Calculated properties

Experimentally, OsB2 (Pmmn) has a = 4.684, b = 2.871, c = 4.075 Å (on the paper's own axes). According to r2SCAN, orthorhombic osmium diboride has an a of 2.881 Å, a b-axis lattice constant of 4.695 Å and a unit cell dimension c of 4.081 Å.
According to PBEsol, the (010) surface of PdNiSi₂ (palladium nickel silicide) in Pmn2₁ (10.7 Å film) has a surface energy σ of 1.93 J m-2.
At the PET-MAD-S 1.6 (machine-learned potential) level, Te substituting for I in Hg2AsI in R3m (1 in 7) shows a substitution energy E_sub of 0.20 eV.
At the r2SCANh level, Cd2Hg8S8TeSe in Pm (remark: doubtful: the step to a band edge, which was taken from another method's bands, may not hold here) shows a calculated band gap of 0.26 eV.
At the MACE-MPA-0 (machine-learned potential) level, SnHfO₃ (tin hafnium oxide) in R3̄ (remark: doubtful: it includes the strain energy of another functional's geometry) shows a formation energy from the elements of -2.73 eV atom⁻¹.
According to PBEsol, rutile titanium dioxide(100) surface (4.6 Å film) has a mean nearest-neighbour distance of 1.816 Å, a film thickness t from the outermost nuclear positions of 4.092 Å and a minimum interatomic distance of 1.807 Å.
At the r2SCAN level, the (110) surface of aluminum arsenide (AlAs) (10.0 Å film) shows a surface energy σ of 0.86 J m-2.
According to PBE, the (010) surface of TaNbO₅ (tantalum niobium oxide) in P2₁/m (7.7 Å film) (remark: doubtful: it includes the strain energy of another functional's geometry) has a surface energy σ of 0.57 J m-2.